Simulation summary

Sn2HgBi2 (P4/mbm) by HISS+SOC -> calculated band gap 0.00 eV
Sc3NiGa3Ge2 (P-62m), (10-10) surface plane, film thickness 5.7 Å by HSEsol (remark: doubtful: it includes the strain energy of another functional's geometry) -> surface energy per unit area 1.29 J m⁻²
Ga2BN2P (Imm2), (100) surface, 6.4 Å film by HISS -> calculated band gap 3.23 eV
Ti5MoMn6 (Immm), (001) surface plane, film thickness 6.2 Å by r²SCAN (remark: doubtful) -> magnetic moment 0.76 μB/atom
ScZrSi (P4/nmm), neutral Zr vacancy, 24-atom cell by HSE03 -> mean density of states in a window of roughly ±0.4 eV centred on E_F 0.653 states/eV per atom
Co3Cu5 (P2/m) by SevenNet-l3i5 (machine-learned potential) -> average volume per atom 11.4 A^3/atom
rhombohedral BaTiO3, point defect Si_O, on 1 of 21 sublattice sites by GAM (remark: doubtful: it includes the strain energy of another functional's geometry) -> energy of substitution 8.68 eV
HfVF6 (Fm-3m) by r²SCAN -> a 8.124 angstrom [observed: a = 8.042 Å (diffraction)]
Zr7As4 (P-1), point defect Pb_As (site 4 of 4), on 1 of 16 sublattice sites by LDA (remark: doubtful: it includes the strain energy of another functional's geometry) -> energy of substitution 2.48 eV
Zr4P3O (Cmmm) by MACE-MPA-0 (machine-learned potential) -> average volume per atom 16.8 A^3/atom
Rb2Co2NiS4 (Fmmm), Au substituting for Ni, 1 in 4 by r²SCAN -> energy of substitution 1.74 eV
Cd2HgSe2Te (Cm) by HISS -> calculated band gap 1.11 eV
Sr2RhZn (R3m), point defect V_Zn[0], 28-atom cell, chemical potentials of the pure elements by PET-OMat-S (machine-learned potential) -> formation energy 1.41 eV
ZrCu2Zn10 (P-1) by LDA -> mean density of states in a window of roughly ±0.4 eV centred on E_F 0.286 states/eV per atom
PtPS (P2_13), (001) surface plane, film thickness 11.6 Å by LDA (remark: doubtful: it includes the strain energy of another functional's geometry) -> surface energy per unit area 0.62 J m⁻²
Ca2Zn3Al (Cm), (010) surface plane, film thickness 6.7 Å by HSE06 -> vacuum work function 3.67 eV